First-principles data

crystal  space group  system  experiment  method  remark  result
Ga2Pb2Te5  P-3m1  -  -  DFT (LDA)  -  density of states N(E) averaged over approximately EF ± 0.2 eV 0.399 states/eV per atom
Ga2AsSb  P3m1  -  -  DFT (PBE)  without LO-TO splitting  ω_max(Γ) 237 1/cm
ordered InSe0.5S0.5  -  atomically thin sheet  -  LDA (VWN)  -  theoretical energy gap 1.34 eV
Zn2MgTe3  Imm2  biaxial ε∥ = +1%, (001) plane  -  DFT (r2SCAN)  -  average volume per atom 30.5 A^3/atom
AlGa2N3  P3m1  biaxial ε∥ = +0.8%, (10-10) plane  -  PET-MAD-S 1.6 (machine-learned potential)  -  average volume per atom 11.2 A^3/atom
Al2NiRu  P4/mmm  biaxial ε∥ = -1.5%, (001) plane  -  DFT (PBE)  -  lattice parameter along the a axis 2.957 angstrom; lattice constant c 5.795 angstrom; ρ_calc 7.005 g/cm3; mean NN distance 2.542 angstrom; shortest bond length from Al to its first coordination sphere 2.539 angstrom; distance from aluminum to the furthest atom in its first coordination sphere 2.957 angstrom
Ti2CaBaO6  P4mm  lattice fixed to that of BaSrTi2O6  -  DFT (PBE)  doubtful  hole conductivity effective mass (directional harmonic mean) 1.559 m0
wurtzite ZnTe  P63mc  +1% biaxial strain in the (0001) plane, other dimensions held  ZnTe (P63mc): band gap 2.3 eV (nanostructure, micro-photoluminescence of single nanowires at room temperature)  PBE+D3(BJ)  -  theoretical energy gap 1.25 eV
Y2Se3 (diyttrium triselenide)  -  atomically thin sheet  -  MS2  -  EA 4.56 eV
TaLuCa2O6  P4/mmm  -  -  HSEsol  -  theoretical energy gap 2.40 eV
Sr4SiIBr3  P-43m  -  -  PET-OMat-S (machine-learned potential)  -  bulk modulus B 21 GPa
Al2GaInN4  Pm  biaxial ε∥ = +2.25%, (010) plane  -  DFT (PBE)  -  hole conductivity effective mass (directional harmonic mean) 0.488 m0
Al2GaAs2Sb  Cm  -  -  HSE06@PBE  -  theoretical Eg (direct) 1.351 eV
ordered Sn0.75Ge0.25O2  R-3  -  -  PET-OMAD-S+D3(BJ) (machine-learned potential)  -  bulk modulus B 220 GPa
MnMgO2  Cm  -  -  DFT (PBE)  doubtful  hole conductivity effective mass (directional harmonic mean) 3.709 m0
Ti2ZnNiO6  R3  -2% uniaxial strain parallel to [1-100]  -  WC  -  maximum local spin moment 1.514 μ_B